Computed values

## Ba3 Cu2 O5 (Immm)
DFT-HSE06 results
electronic permittivity: 4.72
refractive index: 2.17
birefringence: 0.414
reflectance below the gap: 0.137
electronic polarisability: 21.5 Å³ per formula unit

## Ba2MgO3 (C2/c)
DFT-HSE06 results
electronic permittivity: 3.54
refractive index: 1.88
birefringence: 0.020
reflectance below the gap: 0.094
electronic polarisability: 11.6 Å³ per formula unit

## LaMoO4F (lanthanum fluoride molybdate) (C2/m)
DFT-r2SCAN results
electronic permittivity: 3.01
ionic permittivity: 5.33
refractive index: 1.74
birefringence: 0.061
reflectance below the gap: 0.072
electronic polarisability: 12.5 Å³ per formula unit

## monoclinic wolframite-type CuWO4 (P2/c)
PBEsol+U results
electronic permittivity: 6.14
ionic permittivity: 10.8
refractive index: 2.48
birefringence: 0.197
reflectance below the gap: 0.181
electronic polarisability: 9.85 Å³ per formula unit
observed: CuWO4 (P-1): electronic permittivity 4.5 (along c, fit to index dispersion from interference fringes)

## Bi1 Ca1 Co1 O5 (P21/c)
r2SCAN+U and HSE06 results
electronic permittivity: 4.22
ionic permittivity: 7.89
refractive index: 2.05
birefringence: 0.425
reflectance below the gap: 0.119
electronic polarisability: 15.0 Å³ per formula unit

## Ge1 O6 Te1 Zn1 (P312)
DFT-HSE06 results
electronic permittivity: 3.71
refractive index: 1.93
birefringence: 0.155
reflectance below the gap: 0.100
electronic polarisability: 11.0 Å³ per formula unit

## AgCrSe2 (silver chromium diselenide) (R3m)
r2SCAN and HSE06 results
electronic permittivity: 11.4
ionic permittivity: 9.93
refractive index: 3.38
birefringence: 0.273
reflectance below the gap: 0.295
electronic polarisability: 14.8 Å³ per formula unit

## TiSiO4 (F-43m)
DFT-HSE06 results
electronic permittivity: 2.36
refractive index: 1.54
birefringence: 0.000
reflectance below the gap: 0.045
electronic polarisability: 9.14 Å³ per formula unit